Crystal, Space group, Case, experimental value, Theory, Remark, Result
InAlBAs3, No. 31, -, -, r2SCAN, -, formation energy -0.19 eV atom⁻¹
CdZn3Se2Te2, No. 160, +1.5% strain applied along the [11-20] axis, -, PBEsol, -, theoretical bandgap 0.00 eV
NbAuLi, No. 67, fixed NbAuAg cell, -, r²SCAN+SOC, -, theoretical bandgap 0.00 eV
GaPOS3, No. 1, -, -, SevenNet-0 (machine-learned potential), -, wavenumber of the lowest-lying optical phonon at the Brillouin zone centre (negative if imaginary) 74.08 cm⁻¹
Sn5Ge2Si3, Imm2, -0.8% biaxial strain in the (100) plane, -, MACE-MPA-0 (machine-learned potential), -, elastic strain energy 0.946 meV per atom; average of the two in-plane principal stresses (tension taken as positive) -0.687 GPa
CaGa6, No. 123, fixed SrGa6 cell, -, optPBE-vdW, -, density of electronic states g(E) within roughly 0.2 eV on either side of the Fermi level 0.348 states/eV per atom
MnAu2, No. 139, -, "ordered moment 3.04 μB (tetragonal, for Mn, 290 K)", PBEsol+SOC, -, density of electronic states g(E) within roughly 0.2 eV on either side of the Fermi level 0.329 states/eV per atom; maximum local spin moment 3.830 Bohr magnetons; max. abs. orbital moment on a single atom 0.015 Bohr magnetons
TaTiW2, P2/m, -, -, HSE06, -, formation energy 0.00 eV atom⁻¹
PtAg5, No. 189, -, -, r2SCAN, -, ρλ along the c-axis 11.49 10⁻¹⁶ Ω m²
RbIn2BiI6, No. 146, -, -, PET-MAD-S 1.6 (machine-learned potential), -, formation energy -0.88 eV atom⁻¹
Ba4AuGa, P4/mmm, -, -, r2SCAN, -, density ρ 5.194 g cm⁻³; mean distance to the closest neighbouring atom 3.456 Å; unit-cell edge length a 4.094 Å; c-axis lattice parameter 15.56 Å; average first-shell bond length around the Ba site 3.673 Å
LiAg3, Pm-3m, on the lattice of PtAg3, -, PET-MAD-S 1.6 (machine-learned potential), -, wavenumber of the lowest-lying optical phonon at the Brillouin zone centre (negative if imaginary) 77.23 cm⁻¹
ScPdCuSn, No. 216, -, -, optB86b-vdW, -, formation energy -0.65 eV atom⁻¹
HgZnS2, No. 33, +2% isotropic strain within the (001) plane, -, PBEsol, -, wavenumber of the lowest-lying optical phonon at the Brillouin zone centre (negative if imaginary) 31.26 cm⁻¹
Mn3HgS2Se2, No. 160, -, -, PBEsol, not the ground state, density of electronic states g(E) within roughly 0.2 eV on either side of the Fermi level 0.332 states/eV per atom; spin polarization P close to the Fermi level -61.03 %; maximum local spin moment 4.348 Bohr magnetons
YLu3Sb2S2, Cm, -, -, HSE06, -, mean atomic volume 24.0 Å3/atom
Pt, Fm-3m, +2% uniaxial strain along [111], unstrained Pt (Fm-3m): resistivity 10.6 μΩ cm (wire), r2SCAN, -, ρ(300 K) 10.5 uOhm cm
orthorhombic copper germanide, -, +0.75% isotropic strain within the (001) plane, -, HSE06, -, mean atomic volume 12.8 Å3/atom
Sn2SiGe3, No. 156, -, -, optPBE-vdW, -, formation energy 0.09 eV atom⁻¹
In4BiSb3, No. 215, +1.6% strain applied along the [001] axis, -, CAM-B3LYP, -, theoretical minimum vertical band gap 1.599 eV; elastic strain energy 1.571 meV per atom; uniaxial normal stress (compression negative) 0.873 GPa
Y2MnCo2, No. 71, -, -, r2SCAN, doubtful, mean atomic volume 18.8 Å3/atom
La2CuGa, No. 25, -, -, rev-vdW-DF2, doubtful: it includes the strain energy of another functional's geometry, formation energy -0.31 eV atom⁻¹
double perovskite Ba2ScNbO6, -, 8 GPa, Ba2ScNbO6 (Fm-3m) at ambient pressure: a = 8.234 Å (X-ray powder diffraction), r2SCAN, -, unit-cell edge length a 8.122 Å; density ρ 6.304 g cm⁻³; mean distance to the closest neighbouring atom 2.167 Å; shortest bond length from Sc to its first coordination sphere 2.083 Å; distance from Sc to its farthest first-shell neighbor 2.083 Å; relative change in volume ΔV/V0 -4.399 %
Ca2Co3Au, No. 166, +2% isotropic strain within the (10-10) plane, -, PBEsol, -, net spin moment 0.61 μB per atom
CaYIrRh3, No. 160, -, -, HSEsol, -, theoretical bandgap 0.00 eV
Ru4Zn3NiP4, P-43m, -, -, BEEF-vdW, -, theoretical bandgap 0.00 eV
LiCaCoH6, No. 216, -, -, HSE06, -, theoretical bandgap 4.50 eV
MgScCu3Ag, No. 160, -, -, r²SCAN-L, -, theoretical bandgap 0.00 eV
La3AuIn2, No. 123, -, -, PBEsol, -, mean atomic volume 28.1 Å3/atom
CuNi2Al3, P4/mmm, -, -, r2SCAN, without LO-TO splitting, maximum zone-center phonon frequency (no LO-TO splitting) 369 cm⁻¹
Ni2AgCuIn2, No. 156, -3% isotropic strain within the (11-20) plane, -, LDA, -, theoretical bandgap 0.00 eV
GaBr2Cl, No. 1, -, -, HSE06+D3(BJ), -, mean atomic volume 25.5 Å3/atom